{"compound": "CdBr2", "system": "two-dimensional (2D) nanosheet", "method": "LDA", "theoretical bandgap [eV]": 3.15}
{"compound": "Ta2Nb2VN5", "space_group": "No. 12", "system": "at 6 GPa", "method": "PBEsol", "theoretical bandgap [eV]": 0.00}
{"compound": "AuCo2Sn", "space_group": "No. 187", "system": "no spin", "method": "PBEsol", "theoretical bandgap [eV]": 0.00}
{"compound": "cubic Laves phase LuAl2", "space_group": "No. 227", "system": "+1.5% biaxial strain in the (001) plane", "method": "PBE", "theoretical bandgap [eV]": 0.00, "observed": "unstrained LuAl2 (C15 (Cu2Mg type), Fd-3m): band gap 0 eV (a metal, no gap)"}
{"compound": "cadmoindite (CdIn2S4)", "method": "B3LYP", "theoretical bandgap [eV]": 2.58, "observed": "band gap 2.3 eV (thiospinel, powder, UV-vis/NIR diffuse reflectance)"}
{"compound": "CoTiF6", "space_group": "No. 225", "system": "-4.5% biaxial strain in the (001) plane", "method": "HSE06", "remark": "not the ground state", "theoretical bandgap [eV]": 2.96}
{"compound": "LaAu", "space_group": "No. 63", "system": "+1% biaxial strain in the (001) plane, other dimensions held", "method": "PBEsol", "theoretical bandgap [eV]": 0.00}
{"compound": "TiLaO3", "space_group": "No. 148", "method": "PBE", "theoretical bandgap [eV]": 0.00, "observed": "TiLaO3 (orthorhombic perovskite, Pbnm, Pnma): band gap 0.2 eV"}
{"compound": "CdSn2CuO4", "space_group": "No. 99", "system": "at 1 GPa", "method": "optB88-vdW", "theoretical bandgap [eV]": 0.00}
{"compound": "spinel ZnIn2O4", "space_group": "No. 227", "method": "LDA", "theoretical bandgap [eV]": 1.43}
{"compound": "Sn4S3Se", "system": "sheet, +1.5% biaxial strain in its plane", "method": "PBEsol", "theoretical bandgap [eV]": 0.95}
{"compound": "ordered In0.5Ga0.25Al0.25N", "space_group": "No. 7", "system": "+0.8% biaxial strain in the (001) plane", "method": "mBJ", "theoretical bandgap [eV]": 1.86}